First-principles data

formula & symmetry & case & theory & calculated band gap [eV] & measured \\
\hline
WNb$_{2}$ & - & (001) film, approximately 10 Å thick, with Mo on the outermost Nb sites & optPBE-vdW & 0.0 & - \\
Sn2SiGe3 & I-4m2 & (100) surface, 6.3 Å film, hydrogen-capped & HSE06 & 1.4 & - \\
VTi$_{3}$C$_{2}$N$_{2}$ & C2/m & - & mBEEF & 0.0 & - \\
GaIn$_{3}$Sb$_{4}$ & Amm2 & - & HISS+SOC & 0.5 & - \\
Nb$_{4}$TaGe$_{3}$(100) surface & I4/mcm & film 10.1 angstroms in thickness & rev-vdW-DF2 & 0.0 & - \\
PbCl$_{2}$ & - & (001) film, approximately 9 Å thick, with Br on the outermost Cl sites & LDA & 3.0 & - \\
Zr4NiZn3 & P4/mmm & - & HISS & 0.0 & - \\
Zn$_{3}$Cd$_{2}$S$_{4}$Se & I$\bar{4}$m2 & - & HSE06 & 2.5 & - \\
Tl$_{2}$MgCl$_{4}$(100) surface & C2/m & film 11.6 angstroms in thickness & HISS & 4.6 & - \\
B2 PdCu & Pm-3m & - & WC & 0.0 & band gap = 0 eV (metallic, no gap) \\
RhMn$_{3}$(111) surface & Pm$\bar{3}$m & film 4.1 angstroms in thickness & HSE06 & 0.0 & - \\
Al$_{2}$CuNi$_{3}$Hf$_{2}$ & P3m1 & - & HSE12s & 0.0 & - \\
Al$_{2}$Sc$_{6}$N & Fm$\bar{3}$m & - & PBEsol & 0.0 & - \\
AuAgFr$_{2}$Cl$_{6}$ & I4/mmm & - & HISS & 2.3 & - \\
AlCa$_{2}$F$_{8}$ & - & (100) film, ca. 13 Å thick, in the ordered crystal's own setting, outermost Ca sites occupied by Sr & HISS & 0.0 & - \\
Mo$_{2}$TiS$_{5}$Se & Cm & sheet, layer number N = 1 & HISS & 0.8 & - \\